r2SCAN+rVV10 with HSE06 band edges predicts that a Mn dopant on a Mg site (Mn_Mg) in rhombohedral MgCd4S5 in R3m, no. 160 (in the growth regime where the defect forms most readily) has a formation energy with Fermi level in mid gap of 0.01 eV.
r²SCAN gives tetragonal NdMnSi in P4/nmm, no. 129 a resistivity times mean free path along worst axis of 270 ×10⁻¹⁶ Ω m².
r²SCAN gives orthorhombic LaSi3 in Cmcm, no. 63 a daylight through a 10 nm film of 25 %.
r²SCAN predicts that monoclinic Gd2W4O15 in P2_1/c, no. 14 (T = 300 K) has a frequency below which heat is carried (90%) of 122 cm-1.
r²SCAN predicts that tetragonal Ti8Nb in I4/mmm, no. 139 has an electrons outside the atoms per formula unit of 0.52.
r²SCAN predicts that Sr2GaNbO6 in I4/m (at 300 K) has a lattice thermal conductivity of 3.4 W/(m K), an isotopically pure lattice thermal conductivity of 3.4 W/(m K), a lattice thermal conductivity in 100 nm grains of 3.2 W/(m K), a lattice thermal diffusivity of 1.2 mm²/s and a heat capacity weighted anharmonic linewidth percent of frequency of 4.3.
r2SCAN+rVV10 gives trigonal Sr7CaN3 in P3m1, no. 156 a quadrupole coupling size (N) of 0.227 MHz and a highest NQR line (N) of 0.223 MHz.
r²SCAN gives 193Ir Mössbauer spectroscopy of tetragonal Ti2Co2IrPtZn2 in P-4m2, no. 115 a quadrupole splitting (Ir) of -0.25 mm/s, a field gradient Vzz (Ir) of -1.63 ×10²¹ V/m² and a field gradient's asymmetry (Ir) of 0.01.
r²SCAN predicts that tetragonal La2NiIrGa in P4/nmm, no. 129 has a field gradient Vzz (Ir) of 14.7 ×10²¹ V/m² and a field gradient's asymmetry (Ir) of 0.00.
r2SCAN with HSE06 band edges predicts that a N dopant on an O site (N_O) in triclinic magnesium pyrovanadate in P-1, no. 2 (2i site at (0.29, 0.58, 0.04), under the growth conditions most favorable for the defect) (remark: further charges may be stable) has a formation energy with Fermi level at valence band top (charge +3) of -1.16 eV and a formation energy with Fermi level at valence band top (charge +2) of 0.45 eV.
r²SCAN gives ThCr2Si2-type BaRh2As2 in I4/mmm an electrons part of thermal expansion of 0.5 ppm/K.
G₀W₀@r2SCAN, plus r2SCAN's shift by spin-orbit coupling predicts that hexagonal lanthanum bromide (at the r2SCAN+rVV10 geometry) has a theoretical band gap of 5.35 eV. Experiment gives it a band gap of 5.9 eV.
r²SCAN predicts that tetragonal BaCa2LaPt in P4/mmm, no. 123 has a field gradient Vzz (Pt) of 39.9 ×10²¹ V/m² and a field gradient's asymmetry (Pt) of 0.00.
r²SCAN predicts that tetragonal Hf3Fe2Zn in P4/mmm, no. 123 has a mean spins by Hirshfeld partitioning (Fe) of 1.30 μB.
r²SCAN gives Pd5Au in C2/m a spin wave stiffness of 687 meV Å² and an exchange stiffness of 5.1 pJ/m.
r²SCAN predicts that a defect pair of a N vacancy defect and a C dopant on a N site (Vac_N–C_N) in h-boron nitride (remark: C_N–v_N(-1) is lower with its parts further apart) has a binding energy (positive if they attract) (C_N(-1) + v_N(0) → C_N–v_N(-1)) of 0.53 eV.
GW (G₀W₀@r2SCAN) gives cubic RhSbS in P2_13, no. 198 a theoretical band gap of 1.35 eV.
r2SCAN+rVV10 predicts that orthorhombic Ba7SeS5 in Cmcm, no. 63 has a volume of 34.4 Å³/atom.
r2SCAN+U predicts that tetragonal CrIrSbO6 in P4_2nm, no. 102 has a quadrupole coupling size (Ir) of 558 MHz and a highest NQR line (Ir) of 298 MHz.
r²SCAN gives the 197Au Mössbauer spectrum of Y2AuB2 in Cmmm a quadrupole splitting (Au) of 0.47 mm/s, a field gradient Vzz (Au) of 4.20 ×10²¹ V/m² and a field gradient's asymmetry (Au) of 0.64.
r²SCAN predicts that orthorhombic Mg3PtZn in Pmmn, no. 59 has a field gradient Vzz (Pt) of 12.2 ×10²¹ V/m² and a field gradient's asymmetry (Pt) of 0.82.
r²SCAN predicts that rhombohedral LiPuNS in R-3m, no. 166 has an electrons per atom (filled shells, Pu 6d) of 1.7, a band centre from the valence band top (filled shells, Pu 6d) of -3.19 eV, an electrons per atom (filled shells, Pu 5f) of 4.9, a band centre from the valence band top (filled shells, Pu 5f) of -1.35 eV, an electrons per atom (filled shells, N 2p) of 3.7 and a band centre from the valence band top (filled shells, N 2p) of -2.72 eV.
r²SCAN gives the a-Sc2O3/InGaSb2 interface (remark: a learned potential made the glass; this method failed its lab check) an insulator density of 3.718 g/cm³ and an insulator's optical permittivity of 4.258.
r2SCAN+rVV10 gives 193Ir Mössbauer spectroscopy of orthorhombic Sr3Ir2Sb3 in Cmcm, no. 63 a quadrupole splitting (Ir) of 2.20 mm/s, a field gradient Vzz (Ir) of 14.3 ×10²¹ V/m² and a field gradient's asymmetry (Ir) of 0.04.